Simulation summary

With DFT-PBEsol, we obtain for NbRuCo$_{4}$ (space group F$\bar{4}$3m, #216) (+0.75% isotropic strain within the (111) plane) a net magnetic moment of 1.0 μB per atom.
With vdW-DF3-opt1, we obtain for ScBi$_{2}$Se$_{4}$ (space group R$\bar{3}$m, #166) a volume of 26 Å³ per atom.
Calculations on PbCa$_{3}$S$_{4}$ (space group Cmmm, #65) with BEEF-vdW yield a computed band gap of 2.5 eV.
With DFT-PBEsol, we obtain for WIr2Co (space group P4/mmm) a volume of 13 Å³ per atom.
With DFT (LDA), we obtain for n-butane (C$_{4}$H$_{10}$) a computed band gap of 6.5 eV.
With TASK, we obtain for VW$_{3}$Se$_{8}$ (space group Pmm2, #25) (-0.5% isotropic strain within the (010) plane) a density of states within about 0.4 eV of the Fermi level of 0.254 states/eV per atom.
With MACE-MPA-0 (machine-learned potential), we obtain for Ta$_{2}$Re$_{4}$W (space group C2/m, #12) a formation energy of -0.1 eV per atom.
With DFT-r2SCAN, we obtain for CrNi3 (space group R-3m) a net magnetic moment of 0.5 μB per atom.
Calculations on ZnAl$_{2}$GeO$_{6}$ (space group P4/mmm, #123) with LAK yield a density of states within about 0.2 eV of the Fermi level of 0.161 states/eV per atom.
With DFT-PBEsol, we obtain for BaLaRu$_{2}$O$_{6}$ (space group P4/mmm, #123) (remark: doubtful) a volume of 12 Å³ per atom.
Calculations on C$_{14}$H$_{8}$N$_{2}$ (space group P2$_{1}$, #4) (external pressure of 1.5 GPa) with rVV10 (remark: doubtful: two programs disagree under rVV10) yield a hole mass (harmonic mean over directions) of 2.132 m_e.
Calculations on AsSbSTe2 (space group Cm) with PET-OMat-S (machine-learned potential) (remark: doubtful: it relaxed to a cell whose proportions differ from the given one's by over 8%; without LO-TO splitting) yield a highest zone-center phonon frequency of 304 cm⁻¹.
Calculations on NbSnS$_{2}$Se$_{2}$ (space group C2/m, #12) with DFT (LDA) (remark: doubtful: it includes the strain energy of another functional's geometry) yield a formation energy of -0.7 eV per atom.
Calculations on C2S (Ca$_{2}$SiO$_{4}$) (space group I4/mmm, #139) (external pressure of 16 GPa) with vdW-DF3-opt2 yield a volume of 10 Å³ per atom. As measured, Ca2SiO4 (P21/c) at ambient pressure has a volume of 12.32 Å³/atom (diffraction).
Calculations on ZrSHCl (space group R3m, #160) with rVV10 yield an elastic constant C13 of 10.21 GPa, an elastic constant C33 of 45.62 GPa, an elastic constant C44 of 8.69 GPa and a Poisson's ratio (Hill average) of 0.265.
With rev-vdW-DF2, we obtain for HfSnSSe$_{3}$ (space group Cm, #8) a volume of 25 Å³ per atom.
Calculations on Zr3Ti3GaBi2 (space group P-62m) (+2.4% biaxial strain in the (0001) plane, other dimensions held) with MACE-MPA-0 (machine-learned potential) yield an energy relative to the unstrained cell of 19.12 meV/atom and a mean in-plane stress, positive in tension of 5.667 GPa.
Calculations on Ta$_{2}$Mn$_{3}$Al (space group P4/mmm, #123) (-1.2% isotropic strain within the (110) plane) with LDA+SOC yield a computed band gap of 0.0 eV.
Calculations on SBN50 (BaSrNb$_{4}$O$_{12}$) (space group P2/m, #10) with BEEF-vdW (remark: doubtful) yield a hole mass (harmonic mean over directions) of 1.866 m_e.
With evGW0@r²SCAN, we obtain for InAl$_{4}$PSb$_{4}$ (space group I$\bar{4}$, #82) (external pressure of 0.5 GPa) a computed band gap of 1.8 eV.
Calculations on Ga$_{7}$As$_{6}$Sb (space group R3m, #160) (+2% isotropic strain within the (0001) plane) with DFT-HSE06 yield a computed band gap of 0.4 eV.
Calculations on C$_{32}$H$_{34}$N$_{2}$O$_{2}$S$_{2}$ (space group P$\bar{1}$, #2) (external pressure of 3 GPa) with PET-OMat-S+D3(BJ) (machine-learned potential) yield a volume of 8 Å³ per atom. In experiments on C32H34N2O2S2 (P-1) at ambient pressure, the volume is 9.44 Å³/atom (173 K, diffraction).
Calculations on Hf$_{2}$Co$_{2}$Pt (space group P4/mbm, #127) with AM05 yield a density of states within about 0.2 eV of the Fermi level of 1.021 states/eV per atom, a spin polarisation near the Fermi level of 2.85 % and a largest spin moment on one atom of 0.255 μB.
Calculations on thortveitite (scandium disilicate) (space group C2/m, #12) (external pressure of 5 GPa) with DFT-PBEsol yield a volume of 11 Å³ per atom. When Sc2Si2O7 (C2/m) at ambient pressure is measured, the volume is 11.47 Å³/atom (diffraction).